{"compound": "Si2Sb2Te5Se", "space_group": "P1", "method": "optB86b-vdW", "volume [Å³ per atom]": 31}
{"compound": "BaSrPdGa", "space_group": "R3m, rhombohedral", "system": "at 2 GPa", "method": "PET-OMAD-S (machine-learned potential)", "volume [Å³ per atom]": 32}
{"compound": "Au5Sn", "space_group": "R32", "system": "-0.75% uniaxial strain along [0001]", "experimental value": "unstrained Au5Sn (R32): volume 17.88 Å³/atom (diffraction)", "method": "HISS", "volume [Å³ per atom]": 18}
{"compound": "krypton", "space_group": "Pm-3n, cubic", "method": "LDA", "volume [Å³ per atom]": 40}
{"compound": "Ag3Pt4Zn", "space_group": "I4/mmm, tetragonal", "method": "PET-OMAD-S (machine-learned potential)", "volume [Å³ per atom]": 15}
{"compound": "MnBeZn2O4", "space_group": "I-42m, tetragonal", "method": "r²SCAN+rVV10", "volume [Å³ per atom]": 10}
{"compound": "L12 NbRu3", "system": "-1.6% biaxial strain in the (111) plane", "method": "r²SCAN+rVV10", "volume [Å³ per atom]": 14}
{"compound": "Pt3Ag", "space_group": "P4/mmm, tetragonal", "experimental value": "Pt3Ag (Pm-3m): volume 14.83 Å³/atom (diffraction)", "method": "EAM (force field)", "volume [Å³ per atom]": 15}